Cl (chlorine) (space group Cmce, no. 64), under 1.5 GPa pressure by HSE06+D3 -> calculated Eg 4.25 eV
Ba4SbI5 (space group Immm), on the lattice of Ba4AsI5 by HSE06 hybrid DFT -> calculated Eg 1.88 eV
CuPt12Ti3 (space group P4/mmm, no. 123) by DFT (PBEsol) -> calculated Eg 0.00 eV
ZrSn2PtS8 (space group P3m1), +2% uniaxial strain along [1-100] by HSE06 hybrid DFT -> calculated Eg 1.33 eV
C10H4N4S4 (space group P2_1/c, no. 14) by HSE06+D3 -> calculated Eg 2.51 eV [observed: optical gap 2.61 eV (powder, diffuse reflectance)]
Mo4Pt4Ru4TaW3 (space group Immm, no. 71), under biaxial strain of -3% in the (001) plane by HSE06 hybrid DFT -> calculated Eg 0.00 eV
N6TaTiZr4 (space group Amm2, no. 38), under biaxial strain of +2% in the (100) plane by SOGGA11 -> calculated Eg 0.00 eV
LiLuNiSi (space group F-43m) by HISS -> calculated Eg 0.83 eV
InLuO3 (space group Cmc2_1, no. 36) by r2SCAN-L -> calculated Eg 1.53 eV
Cu2MoSe4 (space group Ama2, no. 40) by r2SCAN+rVV10 -> calculated Eg 0.00 eV
Sb2AlP2As (space group I4/mmm) by N12-SX -> calculated Eg 0.00 eV
HfS8Sn2Ti (space group P2/m, no. 10) by r2SCAN+D3(BJ) (remark: doubtful: the gap is so narrow that the bands may be crossed or inverted) -> calculated Eg 0.12 eV
HfO4Sn (space group Pmn2_1, no. 31), +3% [001] uniaxial strain by DFT-LDA -> calculated Eg 2.10 eV
C2H4Se2 (space group Pna2_1, no. 33) by rMS-RPBEl -> calculated Eg 1.69 eV
CuF6Hf (space group R-3m, no. 166), at the lattice parameters of HfAgF6 by r2SCAN meta-GGA -> calculated Eg 0.00 eV
AuAlO2 (space group Pna21), on the lattice of AgAlO2 by M08-SO -> calculated Eg 5.01 eV
Ca2MgRhO6 (space group R-3), -1.2% biaxial strain in the (0001) plane by HSE06 hybrid DFT (remark: not the ground state) -> calculated Eg 0.93 eV
CaLaZn (space group I4mm, no. 107), uniaxial [100] strain of +1.6%, laterally clamped by r2SCAN meta-GGA -> calculated Eg 0.00 eV
trüstedtite (trinickel tetraselenide) by OFR2 -> calculated Eg 0.00 eV [observed: Ni3Se4 (C2/m): band gap 0 eV (metallic, no gap)]
GaVZn (space group P6_3/mmc, no. 194), under 3 GPa pressure by HSE06 hybrid DFT -> calculated Eg 0.00 eV
ZnHgAs2P2 (space group P1), C2 order with 67% unlike pairs by WC (remark: doubtful: the gap is so narrow that the bands may be crossed or inverted) -> calculated Eg 0.12 eV
GaPW (space group C2, no. 5) by r2SCAN meta-GGA -> calculated Eg 0.00 eV
Ta5Nb4 (space group I4/mmm), +3% uniaxial strain along [001] by WC -> calculated Eg 0.00 eV
SnO (tin monoxide) (space group Pmn2_1, no. 31) by rev-vdW-DF2 -> calculated Eg 1.44 eV [observed: SnO (P4/nmm): band gap 0.7 eV]